Computed values

Within HSE06, ScPt2Zn3 in P6/mmm (+1% biaxial strain in the (0001) plane, other dimensions held) is found to have an electronic DOS in a window of about ±0.2 eV centered on the Fermi energy of 0.502 states/eV per atom, a strain energy of 2.821 meV/atom and an avg. in-plane stress (+ = tension) of 2.695 GPa. Within PBEsol, Re3N in P-6m2 is found to have an electronic DOS in a window of about ±0.2 eV centered on the Fermi energy of 0.443 states/eV per atom and an average Fermi velocity of 5.993 10⁵ m/s. Within WC, ScZrRh6 in P4/mmm is found to have an electronic DOS in a window of about ±0.2 eV centered on the Fermi energy of 0.964 states/eV per atom. Within LDA, HfCoGe2 in P4/nmm (+1.5% biaxial strain in the (110) plane) is found to have an electronic DOS in a window of about ±0.2 eV centered on the Fermi energy of 0.526 states/eV per atom. VPd in P4/mmm was studied in HSE12s, where its electronic DOS in a window of about ±0.2 eV centered on the Fermi energy equals 0.672 states/eV per atom and its average Fermi velocity equals 5.312 10⁵ m/s. Within HSE06, V4GaC2P in P-6m2 is found to have an electronic DOS in a window of about ±0.2 eV centered on the Fermi energy of 0.328 states/eV per atom. CaVO3 in R-3c was studied in PBEsol, where its electronic DOS in a window of about ±0.2 eV centered on the Fermi energy equals 0.345 states/eV per atom. TiPtHg in P4/nmm (+1.2% shear strain between [100] and [001]) was studied in r²SCAN, where its electronic DOS in a window of about ±0.2 eV centered on the Fermi energy equals 0.792 states/eV per atom, its strain energy equals 0.253 meV/atom and its shearing stress equals 0.395 GPa. Within WC, Ta2Zr2VN5 in P-6m2 is found to have an electronic DOS in a window of about ±0.2 eV centered on the Fermi energy of 0.413 states/eV per atom. Within r²SCAN, PdIn in P6_3/mmc is found to have an electronic DOS in a window of about ±0.2 eV centered on the Fermi energy of 0.351 states/eV per atom. Pd4Au in Immm (+1.5% biaxial strain in the (010) plane, other dimensions held) was studied in r²SCAN, where its electronic DOS in a window of about ±0.2 eV centered on the Fermi energy equals 1.775 states/eV per atom, its strain energy equals 7.629 meV/atom and its avg. in-plane stress (+ = tension) equals 4.929 GPa. CaYSeS in R3m was studied in r2SCAN+SOC, where its electronic DOS in a window of about ±0.2 eV centered on the Fermi energy equals 0.349 states/eV per atom and its average Fermi velocity equals 6.266 10⁵ m/s. Rh5Zn in P4/mmm (+2.4% biaxial strain in the (001) plane) was studied in r²SCAN, where its electronic DOS in a window of about ±0.2 eV centered on the Fermi energy equals 1.289 states/eV per atom, its strain energy equals 14.90 meV/atom and its avg. in-plane stress (+ = tension) equals 6.686 GPa. Co2HfSi2 in I4/mmm was studied in PBEsol, where its electronic DOS in a window of about ±0.2 eV centered on the Fermi energy equals 0.509 states/eV per atom, its arithmetic mean of the Voigt and Reuss shear moduli equals 114.4 GPa, its isotropic Young's modulus in the Voigt–Reuss–Hill (VRH) scheme equals 289.9 GPa, its stiffness matrix element C11 equals 327.1 GPa, its stiffness matrix element C12 equals 140.9 GPa and its stiffness matrix element C13 equals 142.8 GPa. Co2AlGe in P4/mmm was studied in HSE12s, where its electronic DOS in a window of about ±0.2 eV centered on the Fermi energy equals 0.415 states/eV per atom, its spin polarisation near the Fermi level equals -58.03 % and its largest local spin magnetic moment μ_spin equals 1.355 Bohr magnetons. TiRuNiAl in F-43m was studied in LDA, where its electronic DOS in a window of about ±0.2 eV centered on the Fermi energy equals 0.720 states/eV per atom and its average Fermi velocity equals 3.343 10⁵ m/s. Experimentally, unstrained CoPd3 (alloy, Fm-3m) has an ordered moment of 2 μB (for Co, neutron diffuse scattering). CoPd3 in P4/mmm (+1% biaxial strain in the (001) plane) was studied in SOGGA, where its electronic DOS in a window of about ±0.2 eV centered on the Fermi energy equals 1.042 states/eV per atom, its average Fermi velocity equals 3.448 10⁵ m/s, its spin polarisation near the Fermi level equals -55.38 %, its largest local spin magnetic moment μ_spin equals 2.043 Bohr magnetons and its avg. in-plane stress (+ = tension) equals 2.065 GPa. As measured, FePt (P4/mmm) has an ordered moment of 2.8 μB (for Fe, by neutron diffraction, on a bulk sample). Within optB88-vdW, L10 FePt in P4/mmm (+3% uniaxial strain along [100]) is found to have an electronic DOS in a window of about ±0.2 eV centered on the Fermi energy of 0.729 states/eV per atom, an average Fermi velocity of 4.577 10⁵ m/s, a spin polarisation near the Fermi level of -45.83 %, a largest local spin magnetic moment μ_spin of 2.912 Bohr magnetons and a σ_uniaxial (tensile > 0) of 7.184 GPa. NiRh2Zn3 in P4/mmm (on the lattice of NiAu2Zn3) was studied in optB88-vdW, where its electronic DOS in a window of about ±0.2 eV centered on the Fermi energy equals 0.604 states/eV per atom. Within HSE06, Si3C in C2/m is found to have an electronic DOS in a window of about ±0.2 eV centered on the Fermi energy of 0.122 states/eV per atom. AgInTe2 in R3m was studied in PBEsol, where its electronic DOS in a window of about ±0.2 eV centered on the Fermi energy equals 0.184 states/eV per atom, its average Fermi velocity equals 3.602 10⁵ m/s, its arithmetic mean of the Voigt and Reuss shear moduli equals 10.55 GPa, its isotropic Young's modulus in the Voigt–Reuss–Hill (VRH) scheme equals 29.23 GPa, its energy relative to the I-42d phase equals 51.56 meV/atom and its Voigt-Reuss-Hill Poisson ratio ν_VRH equals 0.386. Within LDA+U+SOC, MgLu3O in Pm-3m is found to have an electronic DOS in a window of about ±0.2 eV centered on the Fermi energy of 0.579 states/eV per atom. Within LDA+SOC, La2RhAu in R3m is found to have an electronic DOS in a window of about ±0.2 eV centered on the Fermi energy of 0.545 states/eV per atom and an average Fermi velocity of 3.234 10⁵ m/s. Within rev-vdW-DF2, MoZn3 in Pmm2 (on the lattice of MoPd3) is found to have an electronic DOS in a window of about ±0.2 eV centered on the Fermi energy of 0.386 states/eV per atom and an average Fermi velocity of 4.401 10⁵ m/s. Within PBEsol, AuIn in I4_1/amd is found to have an electronic DOS in a window of about ±0.2 eV centered on the Fermi energy of 0.397 states/eV per atom and an average Fermi velocity of 10.18 10⁵ m/s. Within LDA, Ag3CuAl2 in Pm is found to have an electronic DOS in a window of about ±0.2 eV centered on the Fermi energy of 0.246 states/eV per atom. In2Ga3N4Sb in R3m was studied in PBEsol, where its electronic DOS in a window of about ±0.2 eV centered on the Fermi energy equals 0.101 states/eV per atom. BaScSi in P4/nmm was studied in WC, where its electronic DOS in a window of about ±0.2 eV centered on the Fermi energy equals 1.025 states/eV per atom. Within HSE06, MoB3 in R-3m (+0.8% biaxial strain in the (0001) plane) is found to have an electronic DOS in a window of about ±0.2 eV centered on the Fermi energy of 0.096 states/eV per atom, a strain energy of 2.213 meV/atom and an avg. in-plane stress (+ = tension) of 4.931 GPa. Mo4C3 in R3m was studied in LDA, where its electronic DOS in a window of about ±0.2 eV centered on the Fermi energy equals 0.539 states/eV per atom. L10 VIr in P4/mmm (+3.6% shear strain between [110] and [001]) was studied in HSE06, where its electronic DOS in a window of about ±0.2 eV centered on the Fermi energy equals 0.762 states/eV per atom, its average Fermi velocity equals 5.894 10⁵ m/s, its strain energy equals 8.936 meV/atom and its shearing stress equals 5.980 GPa. Within PBEsol, LaNiP in I4_1md is found to have an electronic DOS in a window of about ±0.2 eV centered on the Fermi energy of 0.507 states/eV per atom, an arithmetic mean of the Voigt and Reuss shear moduli of 54.22 GPa, an isotropic Young's modulus in the Voigt–Reuss–Hill (VRH) scheme of 141.2 GPa, a stiffness matrix element C11 of 191.9 GPa, a stiffness matrix element C12 of 72.33 GPa and a stiffness matrix element C13 of 85.80 GPa.